Calculated properties

| compound | symmetry | theory | high-frequency dielectric constant calculated with r2SCAN | measured |
|---|---|---|---|---|
| ordered Sc0.25Ga0.75N | #8 | r²SCAN, on the structure from HSE06 | 5.77 | - |
| Zn2Te3O8 | #15 | r²SCAN, on the structure from r²SCAN | 4.06 | - |
| CuGa3As2Te2 | #115 | r²SCAN, on the structure from HSEsol | 11.88 | - |
| RbAgHfTe3 | #11 | r²SCAN, on the structure from r²SCANh | 8.14 | - |
| wurtzite ZnS | P63mc | r²SCAN, on the structure from HSEsol | 5.39 | ZnS (phase not stated): electronic permittivity = 5.1 (from n squared) |
| Cd2SnGeP4 | #82 | r²SCAN, on the structure from r²SCANh | 10.65 | - |
| MgBeSn2As4 | I-4 | r²SCAN, on the structure from B3LYP | 11.49 | - |
| zinc blende cadmium(II) telluride | #216 | r²SCAN, on the structure from r²SCANh | 7.52 | electronic permittivity = 7.21 |
| lithium bismuthate | #56 | r²SCAN, on the structure from r²SCANh | 5.40 | - |
| ferroelectric lithium metatantalate | - | r²SCAN, on the structure from r²SCAN | 4.62 | electronic permittivity = 4.497 (single crystal, in the basal plane, 300 K, polarized infrared reflectivity) |
| disodium trititanate | #11 | r²SCAN, on the structure from r²SCANh | 4.16 | - |
| Sn3WO6 | #15 | r²SCAN, on the structure from r²SCAN+rVV10 | 5.68 | - |
| BaBe3O4 | P-62c | r²SCAN, on the structure from HSE06 | 3.19 | - |
| CsTlCaO3 | Cmcm | r²SCAN, on the structure from r²SCAN0 | 3.97 | - |
| Dy2TeS2 | #71 | r²SCAN, on the structure from HSE06 | 6.17 | - |
| zircon-type lutetium vanadate | #141 | r²SCAN, on the structure from r²SCANh | 4.12 | - |
| zinc blende cadmium monosulfide | #216 | r²SCAN, on the structure from HSE06 | 5.50 | electronic permittivity = 5.27 (zincblende) |
| KZn2(BO3)Cl2 | #155 | r²SCAN, on the structure from r²SCAN | 2.40 | - |
| ZnInGaTe4 | #82 | r²SCAN, on the structure from r²SCANh | 8.75 | - |
| HgZn2S3 | #43 | r²SCAN, on the structure from r²SCANh | 6.38 | - |
| stannite Cu2CdSiTe4 | - | r²SCAN, on the structure from r²SCANh | 10.61 | - |
| α-tin(II) tungstate | - | r²SCAN, on the structure from r²SCANh | 6.29 | - |